{"formula": "PPd5Zn", "sg": "#123", "xc": "DFT-r2SCAN", "remark": "metallic, and in good metals electrons carry most of the heat", "electronic thermal conductivity by Wiedemann Franz at 300 K [W/(m K)]": 60, "bulk over shear modulus": 2.89, "longitudinal sound speed [km/s]": 5.03, "transverse sound speed [km/s]": 2.45, "mean sound speed [km/s]": 2.75, "Debye temperature [K]": 334, "minimum lattice thermal conductivity [W/(m K)]": 0.92}
{"formula": "CaRu2GeP", "sg": "I4mm", "xc": "DFT-r2SCAN", "remark": "metallic, and in good metals electrons carry most of the heat", "electronic thermal conductivity by Wiedemann Franz at 300 K [W/(m K)]": 27, "bulk over shear modulus": 1.66, "longitudinal sound speed [km/s]": 5.66, "transverse sound speed [km/s]": 3.27, "mean sound speed [km/s]": 3.63, "Debye temperature [K]": 421, "minimum lattice thermal conductivity [W/(m K)]": 1.0}
{"formula": "NaCl-type CTh", "xc": "DFT-r2SCAN", "remark": "metallic, and in good metals electrons carry most of the heat", "electronic thermal conductivity by Wiedemann Franz at 300 K [W/(m K)]": 14, "bulk over shear modulus": 1.78, "longitudinal sound speed [km/s]": 4.82, "transverse sound speed [km/s]": 2.73, "mean sound speed [km/s]": 3.03, "Debye temperature [K]": 337, "minimum lattice thermal conductivity [W/(m K)]": 0.79, "observed": "Debye temperature = 262 K (calorimetric, heat capacity)"}
{"formula": "CuHfZn", "sg": "#187", "xc": "DFT-r2SCAN", "remark": "metallic, and in good metals electrons carry most of the heat", "electronic thermal conductivity by Wiedemann Franz at 300 K (PBEsol) [W/(m K)]": 22, "bulk over shear modulus": 2.51, "longitudinal sound speed [km/s]": 4.21, "transverse sound speed [km/s]": 2.15, "mean sound speed [km/s]": 2.41, "Debye temperature [K]": 286, "minimum lattice thermal conductivity [W/(m K)]": 0.76}
{"formula": "CaIrRuSi2", "sg": "#119", "xc": "DFT-r2SCAN", "remark": "metallic, and in good metals electrons carry most of the heat", "electronic thermal conductivity by Wiedemann Franz at 300 K [W/(m K)]": 29, "bulk over shear modulus": 1.62, "longitudinal sound speed [km/s]": 5.72, "transverse sound speed [km/s]": 3.32, "mean sound speed [km/s]": 3.69, "Debye temperature [K]": 429, "minimum lattice thermal conductivity [W/(m K)]": 1.0}
{"formula": "Cu7Ag", "sg": "Pmmm", "xc": "DFT-r2SCAN", "remark": "metallic, and in good metals electrons carry most of the heat", "electronic thermal conductivity by Wiedemann Franz at 300 K [W/(m K)]": 350, "bulk over shear modulus": 3.27, "longitudinal sound speed [km/s]": 4.75, "transverse sound speed [km/s]": 2.21, "mean sound speed [km/s]": 2.49, "Debye temperature [K]": 322, "minimum lattice thermal conductivity [W/(m K)]": 0.96}
{"formula": "AlB", "sg": "#160", "xc": "DFT-r2SCAN", "remark": "metallic, and in good metals electrons carry most of the heat", "electronic thermal conductivity by Wiedemann Franz at 300 K (PBEsol) [W/(m K)]": 100, "bulk over shear modulus": 1.67, "longitudinal sound speed [km/s]": 9.35, "transverse sound speed [km/s]": 5.39, "mean sound speed [km/s]": 5.99, "Debye temperature [K]": 799, "minimum lattice thermal conductivity [W/(m K)]": 2.3}
{"formula": "AsAu2Ba2Sn", "sg": "#187", "xc": "DFT-r2SCAN", "remark": "metallic, and in good metals electrons carry most of the heat", "electronic thermal conductivity by Wiedemann Franz at 300 K [W/(m K)]": 6.6, "bulk over shear modulus": 2.10, "longitudinal sound speed [km/s]": 3.25, "transverse sound speed [km/s]": 1.75, "mean sound speed [km/s]": 1.96, "Debye temperature [K]": 188, "minimum lattice thermal conductivity [W/(m K)]": 0.39}
{"formula": "Mg3RuSc2", "sg": "#123", "xc": "DFT-r2SCAN", "remark": "metallic, and in good metals electrons carry most of the heat", "electronic thermal conductivity by Wiedemann Franz at 300 K (PBEsol) [W/(m K)]": 76, "bulk over shear modulus": 1.63, "longitudinal sound speed [km/s]": 5.60, "transverse sound speed [km/s]": 3.25, "mean sound speed [km/s]": 3.61, "Debye temperature [K]": 390, "minimum lattice thermal conductivity [W/(m K)]": 0.89}
{"formula": "CaSi2Y", "sg": "#38", "xc": "DFT-r2SCAN", "remark": "metallic, and in good metals electrons carry most of the heat", "electronic thermal conductivity by Wiedemann Franz at 300 K [W/(m K)]": 19, "bulk over shear modulus": 1.35, "longitudinal sound speed [km/s]": 6.57, "transverse sound speed [km/s]": 4.01, "mean sound speed [km/s]": 4.43, "Debye temperature [K]": 467, "minimum lattice thermal conductivity [W/(m K)]": 1.0}
{"formula": "Ge2MgPtSr", "sg": "#119", "xc": "DFT-r2SCAN", "remark": "metallic, and in good metals electrons carry most of the heat", "electronic thermal conductivity by Wiedemann Franz at 300 K [W/(m K)]": 38, "bulk over shear modulus": 1.64, "longitudinal sound speed [km/s]": 4.42, "transverse sound speed [km/s]": 2.57, "mean sound speed [km/s]": 2.85, "Debye temperature [K]": 310, "minimum lattice thermal conductivity [W/(m K)]": 0.71}
{"formula": "La2InGe", "sg": "Amm2", "xc": "DFT-r2SCAN", "remark": "metallic, and in good metals electrons carry most of the heat", "electronic thermal conductivity by Wiedemann Franz at 300 K [W/(m K)]": 6.3, "bulk over shear modulus": 1.67, "longitudinal sound speed [km/s]": 4.03, "transverse sound speed [km/s]": 2.33, "mean sound speed [km/s]": 2.58, "Debye temperature [K]": 248, "minimum lattice thermal conductivity [W/(m K)]": 0.50}